compound & symmetry & expt. & theory & atomic volume [Å3/atom] \\
\hline
Mg₃Pt₃Sn₂Ge & Imm2, No. 44 & - & r²SCAN & 20 \\
KNaS & Pnma & - & r²SCAN & 25 \\
TeO2 & C2/c & TeO2 (P41212): volume 14.66 Å³/atom (diffraction) & GGA-PBEsol & 16 \\
Nb₂O₅ & C2, No. 5 & Nb2O5 (C2/c): volume 11.91 Å³/atom (diffraction) & r²SCAN & 14 \\
LiAgHgI₄ & I-4, No. 82 & - & r2SCAN+rVV10 & 36 \\
Li2HgBr4 & Pmn21 & - & GGA-PBEsol & 28 \\
LaZn₄Ga & Cmmm, No. 65 & - & r²SCAN & 18 \\
Zn3PF3 & Pm-3m & - & r²SCAN & 14 \\